Simulation summary

stishovite (silicon dioxide) [P42/mnm, No. 136], (110) surface plane, 5.9 Å film
functional: PBE+D3
ionization energy: 7.95 eV
observed: SiO2 (amorphous): ionisation energy 9.4 eV

Hf2MnAs2 [Cm, No. 8]
functional: DFT (LDA)
remark: doubtful: it includes the strain energy of another functional's geometry
E_f: -0.70 eV/atom

ordered Hf0.5Zr0.5H2 [C2/m, No. 12]
functional: DFT-PBE
length of lattice vector a: 5.581 angstrom
b-axis lattice constant: 3.513 angstrom
c-axis lattice parameter: 5.601 angstrom
mass density: 8.472 g/cm^3
average nearest-neighbor distance: 2.052 angstrom
β (conventional cell): 102.2 deg

Al6P5As [Pmm2, No. 25], neutral v_P (site 2 of 3), 24-atom cell
functional: DFT (LDA)
M_tot per cell: 0.943 μ_B
largest local spin magnetic moment μ_spin: 0.056 μ_B

fcc copper
functional: EAM (force field)
longitudinal sound speed in the polycrystalline material: 4.773 km/s
polycrystalline transverse sound velocity: 2.315 km/s
Debye temperature from elastic wave velocities: 340.1 K
observed: longitudinal speed of sound 4560 m/s, or 4.56 km/s, transverse speed of sound 2325 m/s (298 K, annealed), Debye temperature 310 K (fcc, approximate, temperature dependent)

ordered Cd0.25Zn0.75O [Pm, No. 6], Sn_Zn (site 2 of 3), under -1.5% of biaxial strain in the (001) plane (on the ordered crystal's own axes), 1 in 12
functional: AM05
computed largest E_g near the Fermi energy: 0.649 eV
computed occupied-unoccupied gap: 0.649 eV
observed: Cd0.25Zn0.75O (alloy, P63mc): band gap 2.46 eV (film, near-band-edge luminescence)

ilmenite-type NaNbO3 [R-3], (10-11) surface, 4.5 Å film
functional: DFT-r2SCAN
ionization energy: 6.81 eV

ordered In0.2Ga0.8As [Cm, No. 8], neutral In_Ga (site 2 of 4), 30-atom cell
functional: DFT-PBE
mean outward displacement of first-shell atoms from the defect site: 0.121 angstrom
maximum host-atom displacement: 0.129 angstrom

ordered Sc0.5Al0.5N [R-3m, No. 166], (10-10) surface plane, 5.3 Å film
functional: DFT-HSE06
computed direct gap E_g,dir: 1.296 eV

InGaPSb [P3m1, No. 156], neutral In_Sb, 36-atom cell
functional: DFT-PBE
DOS within ~0.4 eV of E_F: 0.203 states/eV per atom

ZrTi2N3 [P-3m1, No. 164], neutral B_i, 24-atom cell
functional: rSCAN
DOS within ~0.4 eV of E_F: 0.360 states/eV per atom

Fe2PtPd [Pmmm], (110) surface, 6.5 Å film
functional: DFT-PBE
DOS within ~0.2 eV of E_F: 0.814 states/eV per atom
near-E_F spin polarization: -69.42 %
largest local spin magnetic moment μ_spin: 3.090 μ_B